Computed values

Crystal, Symmetry, System, Theory, Remark, Result, experiment
NaPt8, P3m1, -, r2SCAN, -, mean atomic volume 15 Å³/atom, -
Ba8Zr3Ta4O24, I4/mmm, -, HSE06, -, calculated energy gap 3.7 eV, -
Rb2BaTa2O7, I4/mmm, -, r2SCAN, -, net magnetic moment μ 0.0 μ_B/atom, -
ordered CaHf0.5Zr0.5N2, P2/m, -, r2SCAN, -, net magnetic moment μ 0.0 μ_B/atom, -
ScNbSi2O8, I-4m2, -, r2SCAN, -, self-trapping energy of the hole polaron 0.30 eV; energy of the self-trapped hole level above the valence band maximum 1.05 eV, -
Ca2Nd2Mn2O9, P321, -, HSE06, 4f levels left out, calculated energy gap 4.2 eV, -
Zr3AsSe(013) slab, Pnma, -, r2SCAN, -, r2SCAN-calculated energy of nondissociative adsorption of CO -2.40 eV, -
NaWO3, Pnma, -, r2SCAN, -, crystallographic density Dx 7.38 g/cm³; energy above the lowest-energy combination of other phases -1 meV per atom; cohesive energy per atom 5.80 eV/atom; D(EF) 0.21 per eV per atom, -
yttrium gallium garnet (YGG), -, -, HSE06, -, calculated energy gap 5.4 eV, "optical gap = 5.93 eV (8 K, host exciton peak)"
SnMoO4, I41md, -, SCAN, -, crystallographic density Dx 6.57 g/cm³; D(EF) 0.11 per eV per atom, -
HoInS2, R-3m, -, HSE06, 4f levels left out, calculated minimum direct energy gap 2.59 eV; calculated band gap with SOC 1.43 eV, -
SrSnAs2(110) slab, I4/mcm, -, r2SCAN+rVV10, -, surface formation energy 0.7 J/m², -
Ni2GaAlSi, P3m1, -, r2SCAN, -, mean atomic volume 13 Å³/atom, -
Ba2NiH4, Pnma, neutral vacancy on the barium sublattice, r2SCAN+rVV10, -, change in net spin moment caused by a single vacancy 2 Bohr magnetons, -
double perovskite barium magnesium tungstate(111) slab, -, -, r2SCAN, -, surface formation energy 1.2 J/m², -
NaMgSbO4, I-42d, -, r2SCAN, -, bulk modulus 121 GPa, -
CuCo2InS4, I-42m, -, r2SCAN, -, maximum local magnetic moment 2.22 Bohr magnetons; volume magnetization μ0M 0.00 T; min(E_non-FM) − EFM -135 meV per magnetic atom, -
CdInAlSnN4, I-4, -, r2SCAN, -, calculated energy gap 0.8 eV, -
ScRu2Ga, P4/mmm, -, r2SCAN, the magnetic order is undecided, maximum local magnetic moment 0.19 Bohr magnetons; volume magnetization μ0M 0.07 T; modulus of the electron spin polarization P(EF) 23 %; min(E_non-FM) − EFM 1 meV per magnetic atom, -
Zr23Al8, P4/mmm, no spin, r2SCAN, -, formation energy -0.3 eV/atom, -
HfNi12Zn3, Im-3m, -, r2SCAN, -, mean atomic volume 11 Å³/atom, -
Nb2CSe2, P63mc, -, r2SCAN+rVV10, -, formation energy -0.9 eV/atom, -
Ca3SnTe4, Cmmm, sodium dopant on a calcium site, a hydrogen-like model (on r2SCAN's band mass), a hydrogen-like estimate, acceptor energy level EA measured from the top of the valence band 0.03 eV; distance of the deepest charge transition level from the closer band edge 0.03 eV, -
Ti3P-type Ta3Ge, -, -, r2SCAN, -, modulus of rigidity 83 GPa; Young modulus 220 GPa, -
Ni2BeSi, Fm-3m, -, r2SCAN, -, modulus of rigidity 80 GPa; Young modulus 215 GPa, -
CsRbIn2Te4, I-4, -, HSE06+D3, -, net magnetic moment μ 0.0 μ_B/atom, -
NiPd2Hg2Al2, Cmmm, -, r2SCAN, -, mean atomic volume 16 Å³/atom, -
Co(H2PO2)Cl·H2O, Pbca, -, r2SCAN+U+rVV10, -, exfoliation energy per unit area 16.9 meV/Å^2, -
Mg30ZnFeO32, P4/mmm, -, r2SCAN+U, -, mean atomic volume 9 Å³/atom, -
La3GeTe2, I4/mmm, -, r2SCAN+rVV10, -, net magnetic moment μ 0.0 μ_B/atom, -
La2Ir2In, P4/mbm, -, r2SCAN, -, net magnetic moment μ 0.0 μ_B/atom, -
CaSb2O6 (calcium metaantimonate), P63/mcm, -, r2SCAN, -, bulk modulus 111 GPa, -